With MACE-MPA-0+D3(BJ) (machine-learned potential), we obtain for cubic Ba2 O6 Pb1 Sn1 (Fm-3m, No. 225) a longitudinal sound velocity vl (polycrystalline) of 5.427 km/s, a polycrystalline shear wave velocity of 3.055 km/s and a Debye characteristic temperature from elastic data of 408.3 K.
Calculations on trigonal C1 Pb1 Si1 Sn1 (P3m1, No. 156) (on the lattice of GeSiCSn) with PBEsol yield an electronic density of states near the Fermi level (within about 0.4 eV) of 0.393 states/eV per atom.
Calculations on orthorhombic PbZrO3 (lead(II) zirconate) (Amm2, No. 38) with PBE yield a longest Zr bond length in the first coordination shell of 2.241 Å.
With CHGNet 0.3.0 (machine-learned potential), we obtain for ScTaO4 (Cmc21) (remark: without LO-TO splitting) a highest optical phonon frequency at Γ of 956 1/cm.
Calculations on tetragonal Hf1 O6 Sr2 Ti1 (I4/m, No. 87) (-1.5% biaxial strain in the (001) plane, other dimensions held) with PBEsol (remark: doubtful) yield an electron effective mass of 0.78 m_0.
Calculations on trigonal C1 Ge5 Sn2 (P3m1, No. 156) with GFN1-xTB (tight binding) yield a lowest optical-branch frequency at the BZ center (negative for an imaginary mode) of -38.26 1/cm.
Calculations on pre-perovskite PbTiO3 (I4/m) (+2% uniaxial strain along [110]) with PBE0 yield a calculated minimum direct energy gap of 4.416 eV.
Calculations on hexagonal S1 Se1 W1 (P-6m2, No. 187) with PBE+D3(BJ) yield a directionally averaged hole effective mass (harmonic mean) of 0.706 m_0.
With r²SCAN, we obtain for monoclinic N6 Ti1 Zr5 (C2/m, No. 12) an electronic density of states near the Fermi level (within about 0.4 eV) of 0.353 states/eV per atom.
With MACE-MPA-0 (machine-learned potential), we obtain for rhombohedral Mn4 S1 Se1 Te2 (R3m, No. 160) a bulk modulus of 37 GPa.
Calculations on cubic Na3PS4 (sodium tetrathiophosphate) (I-43m, No. 217) with PBEsol+D3 yield an atomic volume of 20 A^3/atom. In experiments on Na3PS4 (P-421c), the volume is 21.44 Å³/atom (300 K, diffraction).
With PBEsol, we obtain for monoclinic Ni1 Pd1 Si2 (P2_1/m, No. 11) a lattice parameter along the a axis of 5.352 Å, a unit cell dimension b of 3.389 Å, a c-axis length of 5.837 Å, a ρ of 6.941 g/cm³, an avg. NN distance rNN of 2.327 Å and a β (conventional cell) of 90.44 degrees.
Calculations on cubic Ca1 Hf1 O6 Sr1 Ti1 (F-43m, No. 216) with revTPSS yield a calculated band-gap energy of 2.6 eV.
With EAM (force field), we obtain for tetragonal Co1 Cu2 Ni1 (P4mm, No. 99) (-1.2% biaxial strain in the (001) plane) an atomic volume of 11 A^3/atom.
Calculations on rhombohedral Cd1 In1 O4 Sc1 (R3m, No. 160) (+0.8% biaxial strain in the (0001) plane) with PBEsol yield a strain energy of 1.286 meV atom⁻¹ and a mean in-plane normal stress in the tension-positive convention of 2.071 GPa.
Calculations on tetragonal Al2 Ni1 Ru1 (P4/mmm, No. 123) with PBE yield a lattice parameter along the a axis of 3.002 Å, a c-axis length of 5.727 Å, a ρ of 6.877 g/cm³, an avg. NN distance rNN of 2.560 Å, a smallest first-neighbour distance of aluminum of 2.559 Å and a longest Al bond length in the first coordination shell of 3.002 Å.